Calculations on X2-yttrium oxyorthosilicate (space group C2/c, monoclinic) with r2SCAN yield an a-axis lattice thermal conductivity at 300 K (r2SCAN, phonon BTE) of 3.68 W/mK, a phonon thermal conductivity along b at 300 K from r²SCAN Boltzmann transport calculations of 3.95 W/mK, a lattice thermal conductivity along the c axis at 300 K (BTE, r2SCAN) of 3.64 W/mK, a phonon mean free path at which the normalized cumulative κ_L reaches 0.5 (BTE with r2SCAN, T = 300 K) of 27.8 nm, a r2SCAN-BTE orientationally averaged lattice thermal conductivity at 300 K in the isotopically pure limit of 3.75 W/mK and a four-phonon scattering rate of heat-carrying phonons normalized to their total rate at 300 K (Boltzmann equation, r2SCAN functional) of 7.3 %. Experiment gives it a thermal conductivity of 4.4 W/(m K) (monoclinic C2/c, single crystal, 303 K, undoped) and a thermal conductivity of 3.5 W/(m K) (polycrystal, 295 K, approximate measured value quoted from Tian 2016).
Calculations on zinc-blende GeSi with r2SCAN yield an a-axis lattice thermal conductivity at 300 K (r2SCAN, phonon BTE) of 135.15 W/mK, a phonon thermal conductivity along b at 300 K from r²SCAN Boltzmann transport calculations of 135.15 W/mK, a lattice thermal conductivity along the c axis at 300 K (BTE, r2SCAN) of 135.15 W/mK, a phonon mean free path at which the normalized cumulative κ_L reaches 0.5 (BTE with r2SCAN, T = 300 K) of 877.1 nm, a r2SCAN-BTE orientationally averaged lattice thermal conductivity at 300 K in the isotopically pure limit of 204.57 W/mK and a four-phonon scattering rate of heat-carrying phonons normalized to their total rate at 300 K (Boltzmann equation, r2SCAN functional) of 11.7 %.
Calculations on Ra5Ta4O15 (space group P-3m1) with r2SCAN yield an a-axis lattice thermal conductivity at 300 K (r2SCAN, phonon BTE) of 3.09 W/mK, a phonon thermal conductivity along b at 300 K from r²SCAN Boltzmann transport calculations of 3.09 W/mK, a lattice thermal conductivity along the c axis at 300 K (BTE, r2SCAN) of 2.21 W/mK, a phonon mean free path at which the normalized cumulative κ_L reaches 0.5 (BTE with r2SCAN, T = 300 K) of 25.4 nm, a r2SCAN-BTE orientationally averaged lattice thermal conductivity at 300 K in the isotopically pure limit of 2.80 W/mK and a four-phonon scattering rate of heat-carrying phonons normalized to their total rate at 300 K (Boltzmann equation, r2SCAN functional) of 7.2 %.
With r2SCAN+rVV10, we obtain for chalcopyrite MgSnAs₂ an a-axis lattice thermal conductivity at 300 K (r2SCAN, phonon BTE) of 12.88 W/mK, a phonon thermal conductivity along b at 300 K from r²SCAN Boltzmann transport calculations of 12.88 W/mK, a lattice thermal conductivity along the c axis at 300 K (BTE, r2SCAN) of 13.44 W/mK, a phonon mean free path at which the normalized cumulative κ_L reaches 0.5 (BTE with r2SCAN, T = 300 K) of 278.0 nm, a r2SCAN-BTE orientationally averaged lattice thermal conductivity at 300 K in the isotopically pure limit of 13.32 W/mK and a four-phonon scattering rate of heat-carrying phonons normalized to their total rate at 300 K (Boltzmann equation, r2SCAN functional) of 10.7 %.
Calculations on the barium indium oxide Ba₄In₂O (space group I4₁/amd, tetragonal) with r2SCAN (remark: without scattering by electrons; metallic, and in good metals electrons carry most of the heat; the lattice part leaves out scattering by electrons, so may be too high) yield an a-axis lattice thermal conductivity at 300 K (r2SCAN, phonon BTE) of 0.72 W/mK, a phonon thermal conductivity along b at 300 K from r²SCAN Boltzmann transport calculations of 0.72 W/mK, a lattice thermal conductivity along the c axis at 300 K (BTE, r2SCAN) of 0.48 W/mK, a r2SCAN-BTE orientationally averaged lattice thermal conductivity at 300 K in the isotopically pure limit of 0.64 W/mK and a largest principal value of the r2SCAN BTE lattice thermal conductivity tensor at 300 K of 0.72 W/mK.
With r2SCAN+rVV10, we obtain for CdI2-type MgBr2 (space group P-3m1) an a-axis lattice thermal conductivity at 300 K (r2SCAN, phonon BTE) of 6.19 W/mK, a phonon thermal conductivity along b at 300 K from r²SCAN Boltzmann transport calculations of 6.19 W/mK, a lattice thermal conductivity along the c axis at 300 K (BTE, r2SCAN) of 0.96 W/mK, a phonon mean free path at which the normalized cumulative κ_L reaches 0.5 (BTE with r2SCAN, T = 300 K) of 17.4 nm, a r2SCAN-BTE orientationally averaged lattice thermal conductivity at 300 K in the isotopically pure limit of 4.48 W/mK and a four-phonon scattering rate of heat-carrying phonons normalized to their total rate at 300 K (Boltzmann equation, r2SCAN functional) of 9.0 %.
Calculations on the indium aluminum nitride InAl₂N₃ (space group Cmc2₁, orthorhombic) with r2SCAN yield an a-axis lattice thermal conductivity at 300 K (r2SCAN, phonon BTE) of 61.17 W/mK, a phonon thermal conductivity along b at 300 K from r²SCAN Boltzmann transport calculations of 65.39 W/mK, a lattice thermal conductivity along the c axis at 300 K (BTE, r2SCAN) of 64.84 W/mK, a phonon mean free path at which the normalized cumulative κ_L reaches 0.5 (BTE with r2SCAN, T = 300 K) of 785.1 nm, a r2SCAN-BTE orientationally averaged lattice thermal conductivity at 300 K in the isotopically pure limit of 64.00 W/mK and a four-phonon scattering rate of heat-carrying phonons normalized to their total rate at 300 K (Boltzmann equation, r2SCAN functional) of 3.0 %.
Calculations on alpha-diarsenic tritelluride (space group C2/m, monoclinic) with r2SCAN+rVV10 yield an a-axis lattice thermal conductivity at 300 K (r2SCAN, phonon BTE) of 0.57 W/mK, a phonon thermal conductivity along b at 300 K from r²SCAN Boltzmann transport calculations of 2.12 W/mK, a lattice thermal conductivity along the c axis at 300 K (BTE, r2SCAN) of 0.93 W/mK, a phonon mean free path at which the normalized cumulative κ_L reaches 0.5 (BTE with r2SCAN, T = 300 K) of 9.5 nm, a r2SCAN-BTE orientationally averaged lattice thermal conductivity at 300 K in the isotopically pure limit of 1.21 W/mK and a four-phonon scattering rate of heat-carrying phonons normalized to their total rate at 300 K (Boltzmann equation, r2SCAN functional) of 10.2 %. When it is measured, the thermal conductivity is 2.5 W/(m K) (298 K) and the thermal conductivity is 0.025 W/(cm K) (300 K, lattice part).
With r2SCAN, we obtain for the radium tin oxide RaSn₃O₄ (space group P-62c, hexagonal) an a-axis lattice thermal conductivity at 300 K (r2SCAN, phonon BTE) of 2.09 W/mK, a phonon thermal conductivity along b at 300 K from r²SCAN Boltzmann transport calculations of 2.09 W/mK, a lattice thermal conductivity along the c axis at 300 K (BTE, r2SCAN) of 8.46 W/mK, a phonon mean free path at which the normalized cumulative κ_L reaches 0.5 (BTE with r2SCAN, T = 300 K) of 57.1 nm, a r2SCAN-BTE orientationally averaged lattice thermal conductivity at 300 K in the isotopically pure limit of 4.26 W/mK and a four-phonon scattering rate of heat-carrying phonons normalized to their total rate at 300 K (Boltzmann equation, r2SCAN functional) of 5.5 %.
With r2SCAN, we obtain for SmScSe3 (space group Cmcm) an a-axis lattice thermal conductivity at 300 K (r2SCAN, phonon BTE) of 3.57 W/mK, a phonon thermal conductivity along b at 300 K from r²SCAN Boltzmann transport calculations of 1.71 W/mK, a lattice thermal conductivity along the c axis at 300 K (BTE, r2SCAN) of 2.12 W/mK, a phonon mean free path at which the normalized cumulative κ_L reaches 0.5 (BTE with r2SCAN, T = 300 K) of 8.4 nm, a r2SCAN-BTE orientationally averaged lattice thermal conductivity at 300 K in the isotopically pure limit of 2.52 W/mK and a four-phonon scattering rate of heat-carrying phonons normalized to their total rate at 300 K (Boltzmann equation, r2SCAN functional) of 10.0 %.
With r2SCAN, we obtain for TlBS₂ (space group R-3m, rhombohedral) an a-axis lattice thermal conductivity at 300 K (r2SCAN, phonon BTE) of 1.10 W/mK, a phonon thermal conductivity along b at 300 K from r²SCAN Boltzmann transport calculations of 1.10 W/mK, a lattice thermal conductivity along the c axis at 300 K (BTE, r2SCAN) of 0.32 W/mK, a phonon mean free path at which the normalized cumulative κ_L reaches 0.5 (BTE with r2SCAN, T = 300 K) of 3.2 nm, a r2SCAN-BTE orientationally averaged lattice thermal conductivity at 300 K in the isotopically pure limit of 0.85 W/mK and a four-phonon scattering rate of heat-carrying phonons normalized to their total rate at 300 K (Boltzmann equation, r2SCAN functional) of 18.5 %.
Calculations on Zn₃Te₂Se (space group Cc, monoclinic) with r2SCAN yield an a-axis lattice thermal conductivity at 300 K (r2SCAN, phonon BTE) of 10.70 W/mK, a phonon thermal conductivity along b at 300 K from r²SCAN Boltzmann transport calculations of 9.50 W/mK, a lattice thermal conductivity along the c axis at 300 K (BTE, r2SCAN) of 10.52 W/mK, a phonon mean free path at which the normalized cumulative κ_L reaches 0.5 (BTE with r2SCAN, T = 300 K) of 129.4 nm, a r2SCAN-BTE orientationally averaged lattice thermal conductivity at 300 K in the isotopically pure limit of 10.58 W/mK and a four-phonon scattering rate of heat-carrying phonons normalized to their total rate at 300 K (Boltzmann equation, r2SCAN functional) of 14.5 %.
With r2SCAN, we obtain for defect chalcopyrite cadmium gallium telluride an a-axis lattice thermal conductivity at 300 K (r2SCAN, phonon BTE) of 3.38 W/mK, a phonon thermal conductivity along b at 300 K from r²SCAN Boltzmann transport calculations of 3.38 W/mK, a lattice thermal conductivity along the c axis at 300 K (BTE, r2SCAN) of 4.04 W/mK, a phonon mean free path at which the normalized cumulative κ_L reaches 0.5 (BTE with r2SCAN, T = 300 K) of 92.2 nm, a r2SCAN-BTE orientationally averaged lattice thermal conductivity at 300 K in the isotopically pure limit of 3.66 W/mK and a four-phonon scattering rate of heat-carrying phonons normalized to their total rate at 300 K (Boltzmann equation, r2SCAN functional) of 9.7 %.
With r2SCAN, we obtain for Ag₂Ga₂TeSe₃ (space group C2, monoclinic) an a-axis lattice thermal conductivity at 300 K (r2SCAN, phonon BTE) of 0.79 W/mK, a phonon thermal conductivity along b at 300 K from r²SCAN Boltzmann transport calculations of 0.75 W/mK, a lattice thermal conductivity along the c axis at 300 K (BTE, r2SCAN) of 0.90 W/mK, a phonon mean free path at which the normalized cumulative κ_L reaches 0.5 (BTE with r2SCAN, T = 300 K) of 12.0 nm, a r2SCAN-BTE orientationally averaged lattice thermal conductivity at 300 K in the isotopically pure limit of 0.81 W/mK and a four-phonon scattering rate of heat-carrying phonons normalized to their total rate at 300 K (Boltzmann equation, r2SCAN functional) of 25.0 %.
With r2SCAN, we obtain for BaZn₂Si₂O₇ (space group Cmcm, orthorhombic) an a-axis lattice thermal conductivity at 300 K (r2SCAN, phonon BTE) of 3.37 W/mK, a phonon thermal conductivity along b at 300 K from r²SCAN Boltzmann transport calculations of 1.98 W/mK, a lattice thermal conductivity along the c axis at 300 K (BTE, r2SCAN) of 2.93 W/mK, a phonon mean free path at which the normalized cumulative κ_L reaches 0.5 (BTE with r2SCAN, T = 300 K) of 25.6 nm, a r2SCAN-BTE orientationally averaged lattice thermal conductivity at 300 K in the isotopically pure limit of 2.78 W/mK and a four-phonon scattering rate of heat-carrying phonons normalized to their total rate at 300 K (Boltzmann equation, r2SCAN functional) of 11.0 %.
With r2SCAN, we obtain for BaSiTeO₆ (space group P312, trigonal) an a-axis lattice thermal conductivity at 300 K (r2SCAN, phonon BTE) of 10.54 W/mK, a phonon thermal conductivity along b at 300 K from r²SCAN Boltzmann transport calculations of 10.54 W/mK, a lattice thermal conductivity along the c axis at 300 K (BTE, r2SCAN) of 4.97 W/mK, a phonon mean free path at which the normalized cumulative κ_L reaches 0.5 (BTE with r2SCAN, T = 300 K) of 27.9 nm, a r2SCAN-BTE orientationally averaged lattice thermal conductivity at 300 K in the isotopically pure limit of 8.79 W/mK and a four-phonon scattering rate of heat-carrying phonons normalized to their total rate at 300 K (Boltzmann equation, r2SCAN functional) of 5.5 %.